BaSrZr2O6 (P4/mmm), -1% biaxial strain in the (001) plane
functional: PET-OMAD-S (machine-learned potential)
mean atomic volume: 14.1 Å3/atom

cubic Au3As (Pm-3m)
functional: PBE+D3
mean atomic volume: 17.6 Å3/atom

CdCuO2 (R3m), +0.5% uniaxial strain along [0001]
functional: PBE
mean atomic volume: 14.2 Å3/atom

tetragonal Ga2InB2As5 (I-4m2)
functional: PBE+D3(BJ)
mean atomic volume: 19.9 Å3/atom

tetragonal MnCuMg14O16 (P4/mmm)
functional: PET-OMat-S (machine-learned potential)
mean atomic volume: 9.8 Å3/atom

Sn3C2Ge (P3m1), at 2 GPa
functional: r2SCAN+rVV10
mean atomic volume: 19.4 Å3/atom

monoclinic Ti3HfSi2Ge2 (Pm), +2% uniaxial strain along [100]
functional: PBE
mean atomic volume: 16.4 Å3/atom

tetragonal Al3PSb2 (I-4m2)
functional: SevenNet-0 (machine-learned potential)
mean atomic volume: 26.5 Å3/atom

orthorhombic GeF2 (P212121)
functional: PBEsol
remark: doubtful
mean atomic volume: 16.2 Å3/atom
lab value: volume 16.73 Å³/atom (diffraction)

orthorhombic GaInN2 (Pmn21), +2% biaxial strain in the (001) plane
functional: PET-OMat-S (machine-learned potential)
mean atomic volume: 14.2 Å3/atom

monoclinic FeCr2Si2P10 (P21/c)
functional: PBE
mean atomic volume: 15.6 Å3/atom

La2AgCuAs4 (P-4m2)
functional: PBE
mean atomic volume: 22.0 Å3/atom

rhombohedral AlInN2 (R3m), -0.8% uniaxial strain along [0001]
functional: PET-OMAD-S (machine-learned potential)
mean atomic volume: 12.9 Å3/atom

TlSe-type InTlTe2 (I4/mcm), +2% biaxial strain in the (110) plane
functional: CHGNet 0.3.0 (machine-learned potential)
mean atomic volume: 36.5 Å3/atom
lab value: unstrained InTlTe2 (I4/mcm): volume 32.28 Å³/atom (diffraction)

hexagonal Cs2S (P63/mmc)
functional: PET-MAD-S 1.6 (machine-learned potential)
mean atomic volume: 38.1 Å3/atom
lab value: Cs2S (Pnma): volume 39.93 Å³/atom (diffraction)

cubic CoMn (Pm-3m)
functional: MACE-MPA-0 (machine-learned potential)
mean atomic volume: 11.9 Å3/atom

rhombohedral SnSi6C7 (R3m), -2.25% uniaxial strain along [0001]
functional: PBEsol
mean atomic volume: 10.9 Å3/atom

VMo4Si10 (I4/mmm), at 7.5 GPa
functional: revTPSS
mean atomic volume: 12.7 Å3/atom

rhombohedral Ni3S2 (R32)
functional: PBEsol
mean atomic volume: 12.9 Å3/atom
lab value: volume 13.60 Å³/atom (diffraction)

rhombohedral Ga2Al3N3Sb2 (R3m)
functional: PBE
mean atomic volume: 17.2 Å3/atom

CoSi (Pmmn)
functional: SevenNet-0 (machine-learned potential)
mean atomic volume: 11.7 Å3/atom

cubic AlCu2Ag (F-43m), at 3 GPa
functional: EAM (force field)
mean atomic volume: 14.1 Å3/atom

cubic Hg4SeTe3 (P-43m), -2.4% uniaxial strain along [111]
functional: PBE+D3
mean atomic volume: 33.5 Å3/atom

rhombohedral NbLiO3 (R3c), started as R3c
functional: SevenNet-l3i5 (machine-learned potential)
mean atomic volume: 11.1 Å3/atom
lab value: volume 10.62 Å³/atom (293 K, diffraction)

orthorhombic TiOHCl (Pmm2)
functional: BLYP
mean atomic volume: 13.8 Å3/atom

Mo2CSi (R-3m)
functional: PET-MAD-S 1.6 (machine-learned potential)
mean atomic volume: 12.7 Å3/atom

tetragonal Sn3Eu (P4/mmm)
functional: r2SCAN
mean atomic volume: 26.7 Å3/atom

tetragonal Sn2Si3Ge5 (I-4m2), -1.5% biaxial strain in the (100) plane
functional: PBEsol
mean atomic volume: 23.5 Å3/atom

monoclinic SnPbSr2O6 (C2/m), +1.5% biaxial strain in the (001) plane
functional: optB88-vdW
mean atomic volume: 15.1 Å3/atom

trigonal MoSiC2 (P3m1)
functional: MACE-MPA-0 (machine-learned potential)
mean atomic volume: 11.5 Å3/atom

trigonal Cd5MgSe6 (P3m1)
functional: PET-OMAD-S+D3(BJ) (machine-learned potential)
mean atomic volume: 26.9 Å3/atom

MgCdAl4O8 (F-43m), -1.5% biaxial strain in the (001) plane
functional: PBE
mean atomic volume: 10.2 Å3/atom